{"formula": "TaWSi4", "sg": "P4/mmm", "case": "(110) surface, 11.4 Å film", "xc": "r2SCAN", "theoretical energy band gap [eV]": 0.00}
{"formula": "ordered Cd0.25Hg0.25Zn0.5S", "sg": "I-4", "xc": "r2SCAN", "transverse elastic wave velocity in the polycrystal [km/s]": 2.147, "Debye temperature from elastic constants [K]": 254.9}
{"formula": "IrPdGe2", "sg": "Pmn21", "case": "neutral Ge-on-Pd antisite defect, 32-atom cell", "xc": "PBEsol", "D(E) averaged from about 0.4 eV below to about 0.4 eV above EF [states/eV per atom]": 0.284}
{"formula": "YPt2In", "case": "(010) film, about 9 Å thick (on the ordered crystal's own axes)", "xc": "HSE06", "D(E) averaged from about 0.2 eV below to about 0.2 eV above EF [states/eV per atom]": 0.344}
{"formula": "Fe3Ir", "case": "(100) slab, about 8 Å thick ({0001} on the underlying hexagonal axes), with Ru for the outermost Fe", "xc": "PBEsol+DMFT", "theoretical energy band gap [eV]": 0.00}
{"formula": "Rb3NbSe2Te2", "sg": "Fmm2", "xc": "r2SCAN+rVV10", "theoretical energy band gap [eV]": 1.66}
{"formula": "CdZn2Se3", "sg": "I-4m2", "case": "Cd-site Al, 1 in 5", "xc": "HSE06", "remark": "doubtful: it includes the strain energy of another functional's geometry", "substitution energy [eV]": 0.96}
{"formula": "Hf2InC (hafnium indium carbide)", "sg": "R3m", "case": "(11-20)-oriented surface, 4.9 Å film", "xc": "HSE06", "theoretical energy band gap [eV]": 0.00, "lab value": "bulk Hf2InC (211 MAX phase, P63/mmc): band gap 0 eV (a metal, no gap)"}
{"formula": "Ba2Ga3Al4Ge", "sg": "P-4m2", "case": "Ge-site Cu, 1 in 4", "xc": "r2SCAN+rVV10", "D(E) averaged from about 0.4 eV below to about 0.4 eV above EF [states/eV per atom]": 0.252}
{"formula": "NaBH4", "sg": "P42/nmc", "case": "Ga substituting for B, 1 in 8", "xc": "AM05", "remark": "doubtful: it includes the strain energy of another functional's geometry", "substitution energy [eV]": 1.57}
{"formula": "HfNbZn2", "sg": "P4/mmm", "case": "Hf-site Ta, 1 in 8", "xc": "PBEsol", "substitution energy [eV]": 0.38}
{"formula": "MoIr5", "sg": "C2/m", "case": "(110)-oriented surface, 10.4 Å film", "xc": "r2SCAN", "mean distance to the closest neighbouring atom [Å]": 2.632, "extent of the slab's atomic coordinates along the surface normal [Å]": 9.075, "minimum nearest-neighbour distance [Å]": 2.587}
{"formula": "RaGaAs", "sg": "P3m1", "xc": "r2SCAN", "electron effective mass [m₀]": 0.33}
{"formula": "Cs6Sn2BiSb5", "sg": "P1", "xc": "r2SCAN", "mean interatomic distance between bismuth and its 2 nearest neighbouring atoms [Å]": 2.988}
{"formula": "ordered Rb0.5K0.5CO", "sg": "Cmcm", "xc": "SevenNet-0 (machine-learned potential)", "ΔHf [eV per atom]": -0.97}
{"formula": "Co3IrGa4", "sg": "Pmmm", "xc": "r2SCAN", "ΔHf [eV per atom]": -0.24}
{"formula": "Hf4CuGa", "sg": "P4/mcc", "case": "(101)-oriented surface, 6.1 Å film", "xc": "PBEsol", "vacuum work function [eV]": 3.81}
{"formula": "BaCaSb", "sg": "P4/nmm", "case": "(100) surface, 7.4 Å film", "xc": "PBEsol", "D(E) averaged from about 0.2 eV below to about 0.2 eV above EF [states/eV per atom]": 1.230}
{"formula": "YRu4P2", "sg": "P42/mnm", "xc": "PBEsol", "V/N [Å³ per atom]": 14.6}
{"formula": "AuTaS3", "sg": "Cmcm", "xc": "r2SCAN", "ΔHf [eV per atom]": -0.74}
{"formula": "CaRuSn", "sg": "P4/nmm", "xc": "HISS", "theoretical energy band gap [eV]": 0.00}
{"formula": "ordered Sn0.5Ge0.5SSe", "sg": "P3m1", "case": "Se-site P (next to 3 Ge), 1 in 8", "xc": "HSE06+D3(BJ)", "theoretical largest energy gap near the Fermi level [eV]": 0.386, "theoretical energy separation between the highest filled and lowest empty states [eV]": 0.386, "net spin magnetisation per cell [μ_B]": 1, "largest single-site spin moment (m_max) [μ_B]": 0.377}
{"formula": "Ba4SbBiO", "sg": "I4mm", "case": "(100)-oriented surface, 10.4 Å film", "xc": "HSE06", "theoretical minimum direct band gap [eV]": 0.684}
{"formula": "Ca2AgN", "sg": "Cmcm", "xc": "r2SCAN+rVV10", "remark": "doubtful: it includes the strain energy of another functional's geometry", "ΔHf [eV per atom]": -0.74}
{"formula": "Ag5Ga4", "sg": "I4/mmm", "case": "(110)-oriented surface, 21.0 Å film", "xc": "r2SCAN", "mean distance to the closest neighbouring atom [Å]": 2.794, "extent of the slab's atomic coordinates along the surface normal [Å]": 19.29, "minimum nearest-neighbour distance [Å]": 2.760}
{"formula": "SrGa2S4 (strontium thiogallate)", "sg": "I422", "xc": "HSE06", "theoretical energy band gap [eV]": 3.89, "lab value": "SrGa2S4 (orthorhombic layered, Fddd): band gap 3.93 eV (powder, UV-vis-NIR diffuse reflectance)"}
{"formula": "CsNaPb2Br6", "sg": "R3", "case": "neutral Na interstitial, 30-atom cell, from the pure elements", "xc": "MACE-MPA-0 (machine-learned potential)", "E_f [eV]": -1.56}
{"formula": "MnPt8", "sg": "I4/mmm", "xc": "r2SCAN", "D(E) averaged from about 0.4 eV below to about 0.4 eV above EF [states/eV per atom]": 1.015, "spin polarization near EF [%]": 14.49, "largest single-site spin moment (m_max) [μ_B]": 4.122}
{"formula": "CaZrIr2Al", "sg": "I-4m2", "case": "(100)-oriented surface, 8.4 Å film", "xc": "r2SCAN", "surface energy γ [J/m²]": 1.45}
{"formula": "MgTi4S8", "sg": "R-3m", "case": "S-site Cl (3-fold site), 1 in 32", "xc": "HSE03", "D(E) averaged from about 0.4 eV below to about 0.4 eV above EF [states/eV per atom]": 0.366}
{"formula": "Ba2N2F", "sg": "C2/c", "xc": "BLYP", "remark": "doubtful: it includes the strain energy of another functional's geometry", "ΔHf [eV per atom]": -1.73}
{"formula": "Ti2MoCu", "sg": "P4/mmm", "case": "Mn substituting for Ti, 1 in 16", "xc": "r2SCAN", "lattice constant a [Å]": 3.171, "lattice parameter c [Å]": 5.958, "average distance from the dopant site to its 14 nearest neighbors [Å]": 2.854, "lattice volume change on a per-atom basis [%]": -0.619}